DFT results

SevenNet-0 (machine-learned potential) predicts that tetragonal La2Ir4GaSn3 [P-4m2, tetragonal] has a lowest optical phonon at the zone centre (negative if imaginary) of 24.45 cm⁻¹.

DFT (r2SCAN) predicts that WTi5Al2 [P-4m2] has a volume of 16.3 Å³/atom.

vdW-DF3-opt2 gives orthorhombic ordered ZnP0.5As1.5 [Cmc21, orthorhombic] (remark: doubtful: the gap is so narrow that the bands may be inverted) a hole mass (harmonic mean over directions) of 0.092 m_e.

rVV10 gives 1T-titanium(IV) telluride [P-3m1, trigonal] (+1% uniaxial strain along [11-20]) a density of states within about 0.2 eV of the Fermi level of 0.523 states/eV per atom, a mean Fermi velocity of 3.663 10⁵ m/s, an energy relative to the unstrained cell of 0.548 meV/atom and a uniaxial stress, positive in tension of 0.622 GPa.

MACE-MPA-0 (machine-learned potential) predicts that orthorhombic Ca4O2TeSe [Amm2, orthorhombic] has a bulk modulus of 50 GPa.

DFT-PBEsol predicts that Pt6ZnSb [P4/mmm] (+2.4% biaxial strain in the (001) plane, other dimensions held) has a calculated band gap of 0.00 eV.

PBEsol+SOC predicts that Co5Pb [Cmmm] (no spin) has a density of states within about 0.4 eV of the Fermi level of 2.070 states/eV per atom and an energy relative to the ferromagnetic start of 130.4 meV per Co atom.

DFT (r2SCAN) predicts that Na5HF4 [C2/m] (-0.5% biaxial strain in the (010) plane) has an energy relative to the unstrained cell of 0.072 meV/atom and a mean in-plane stress, positive in tension of -0.500 GPa.

hybrid DFT (HSE06) gives Ga2S3 [I41md] (-2% uniaxial strain along [001]) a lattice constant a of 6.801 Å, a lattice constant c of 10.49 Å, a density of 3.224 g/cm³, a mean distance to the nearest neighbour of 2.245 Å, a shortest distance from S to its first shell of neighbours of 2.223 Å and a longest distance from S to its first shell of neighbours of 2.338 Å. Experiment gives unstrained Ga2S3 (hexagonal) a density of 3.7 g/cm³.

hybrid DFT (HSE06) predicts that orthorhombic MoNiAg2Al6 [Amm2, orthorhombic] (-1% uniaxial strain along [100]) has a volume of 15.0 Å³/atom.

DFT-PBEsol predicts that SrAu3Al2 [P6/mmm] has a lowest optical phonon at the zone centre (negative if imaginary) of 35.98 cm⁻¹.

HISS predicts that monoclinic Lu6CN2 [C2/m, monoclinic] has a density of states within about 0.2 eV of the Fermi level of 0.417 states/eV per atom.

DFT-PBEsol gives hexagonal lanthanum(III) fluoride [P63/mmc, hexagonal] (-1% uniaxial strain along [0001]) a median energy of the optical transitions of 11.35 eV, an energy relative to the unstrained cell of 1.182 meV/atom and a uniaxial stress, positive in tension of -2.386 GPa.

PET-OMat-S (machine-learned potential) gives Mn4OsGa [C2/m] a lowest optical phonon at the zone centre (negative if imaginary) of 94.93 cm⁻¹.

DFT-PBEsol gives AgBi3S5 [C2/m] (-1.5% biaxial strain in the (100) plane) a calculated band gap of 0.39 eV. In the lab, unstrained AgBi3S5 (C2/m) shows a band gap of 0.6 eV (polycrystal, 295 K, diffuse reflectance absorption edge).

DFT-PBEsol gives tetragonal Ti4Pt5Al [P4/mmm, tetragonal] (on the lattice of Ti4Ru5Al) a mean distance to the nearest neighbour of 2.615 Å and a mean distance from the Pt site to its 8 nearest neighbours of 2.626 Å.